Task: estimate the GW (G₀W₀@PBEsol) result for rock-salt KBr (Fm-3m).
Answer: calculated E_g^dir 6.966 eV
When it is measured, the band gap is 7.3 eV (threshold of recombination-luminescence excitation).

Task: estimate the PBEsol result for As4Ba8H2O (I4/mmm) (at the lattice parameters of Ba8Sb4OH2).
Answer: bulk modulus B_0 25 GPa

Q: What does PBE give for nickel(II) sulfide (Fm-3m)?
A: The D(E) averaged from about 0.2 eV below to about 0.2 eV above E_F is 0.716 states/eV per atom, the ⟨v_F⟩ is 6.591 10⁵ m/s, the arithmetic mean of the Voigt and Reuss shear moduli is 51.82 GPa, the aggregate Young's modulus Y (VRH) is 137.5 GPa, the single-crystal elastic constant C11 is 259.8 GPa and the single-crystal elastic constant C12 is 69.03 GPa.

Q: What does PBEsol give for HfNb3Si4 (Pm)?
A: The calculated band gap is 0.00 eV.

Task: estimate the PBE result for MnFe2Ni3 (P2/m) (+2% biaxial strain in the (001) plane).
Answer: lattice parameter a 4.429 Å, lattice constant b 2.642 Å, cell length c 6.131 Å, crystal density 7.938 g/cm3, nearest-neighbor distance averaged over all atoms 2.487 Å and minimum first-shell distance around Fe 2.434 Å

Q: What does r²SCAN give for NASICON-type O12P3RbSn2?
A: The average volume per atom is 13.4 Å^3/atom.
Experiment gives O12P3RbSn2 (R-3) a volume of 13.39 Å³/atom (293 K, diffraction).

Q: What does PBE give for ordered GaSb0.5As0.5 (Pmm2) (ε_biax = -1% in the (001) plane)?
A: The longest Ga–X distance (X = first-shell neighbor) is 2.678 Å and the strain perpendicular to the (001) plane is 0.849 %.

Q: What does PBE give for Ga2LiRu (Fm-3m)?
A: The D(E) averaged from about 0.2 eV below to about 0.2 eV above E_F is 0.405 states/eV per atom and the ⟨v_F⟩ is 7.185 10⁵ m/s.

Task: estimate the LAK result for ordered MoGe0.5Si1.5 (Amm2).
Answer: average volume per atom 14.0 Å^3/atom

Task: estimate the HSEsol result for a freestanding sheet of BiGe2S5Sb (+0.75% equibiaxial in-plane strain) (remark: doubtful).
Answer: E_vac − E_CBM 5.04 eV

Q: What does PET-OMAD-S (machine-learned potential) give for ordered In2.5Al0.5N2As (Cm)?
A: The softest optical mode frequency at q = 0 (negative if unstable) is 61.02 cm⁻¹.

Q: What does PET-OMat-S (machine-learned potential) give for CMnV (I-4m2)?
A: The bulk modulus B_0 is 125 GPa.

Task: estimate the MACE-MPA-0 (machine-learned potential) result for MgCdZn2O4 (Cm) (+2% biaxial strain in the (001) plane).
Answer: average volume per atom 13.6 Å^3/atom

Q: What does PET-MAD-S 1.6 (machine-learned potential) give for AgCa4CdLi2 (R-3m)?
A: The formation energy from the elements is -0.19 eV per atom.

Q: What does WC give for AsGaIn2Sb2 (Imm2)?
A: The calculated band gap is 0.00 eV.

Task: estimate the HSE06 result for a freestanding sheet of ordered As2Se1.5S1.5 (ε = +2% along the shortest lattice translation, zero transverse strain).
Answer: calculated E_g^dir 3.122 eV

Q: What does PET-OMat-S (machine-learned potential) give for Cu3Zn3P4 (P-43m)?
A: The bulk modulus B_0 is 89 GPa.

Task: estimate the PET-OMat-S (machine-learned potential) result for CoMnSc (Imma) (remark: not the ground state).
Answer: bulk modulus B_0 134 GPa

Q: What does PW91 give for δ′-niobium nitride?
A: The average volume per atom is 10.7 Å^3/atom.
In the lab, NbN (P63/mmc) shows a volume of 10.55 Å³/atom (diffraction).

Q: What does LDA give for vanadium nitride (Fm-3m) (at the lattice parameters of NbN)?
A: The D(E) averaged from about 0.2 eV below to about 0.2 eV above E_F is 1.191 states/eV per atom, the ⟨v_F⟩ is 3.267 10⁵ m/s and the highest spin magnetic moment among all atomic sites is 0.000 μ_B.

Q: What does r²SCAN give for CoO6RhSr3 (C2/c)?
A: The highest spin magnetic moment among all atomic sites is 2.760 μ_B.

Q: What does LDA give for fcc La (Fm-3m)?
A: The D(E) averaged from about 0.2 eV below to about 0.2 eV above E_F is 1.721 states/eV per atom, the ⟨v_F⟩ is 4.878 10⁵ m/s, the arithmetic mean of the Voigt and Reuss shear moduli is 18.96 GPa, the aggregate Young's modulus Y (VRH) is 46.75 GPa, the single-crystal elastic constant C11 is 46.44 GPa and the single-crystal elastic constant C12 is 20.50 GPa.
As measured, it has a C11 of 34.5 GPa (fcc, single crystal, 298 K, metastable fcc phase) and a C12 of 20.4 GPa (fcc, single crystal, 298 K, metastable fcc phase). As measured, La (dhcp, P63/mmc) has a shear modulus of 14.9 GPa and a Young's modulus of 38 GPa.

Q: What does r²SCAN give for ordered Sn1.5GeSi0.5N4 (Pm) (remark: doubtful)?
A: The hole effective mass (harmonic mean over directions) is 2.036 m_0.

Task: estimate the PBEsol result for MnP-type chromium phosphide.
Answer: lattice parameter a 5.280 Å, lattice constant b 3.018 Å, cell length c 5.890 Å, crystal density 5.872 g/cm3, nearest-neighbor distance averaged over all atoms 2.283 Å and shortest Cr–X distance (X any atom) 2.283 Å
As measured, it has a = 5.366, b = 3.13, c = 5.94 Å (diffraction, on the paper's own axes) and a density of 5.49 g/cm³ (theoretical density).